How well do first-principles methods describe Tl4S3 (P21/c)?

Volume. Calculations give 27.73 Å³/atom with r²SCAN+rVV10. Measurements give 27.92 Å³/atom (diffraction).

Density. Calculations give 7.82 g/cm³ with r²SCAN+rVV10. In the lab it is 7.8 g/cm³ (monoclinic).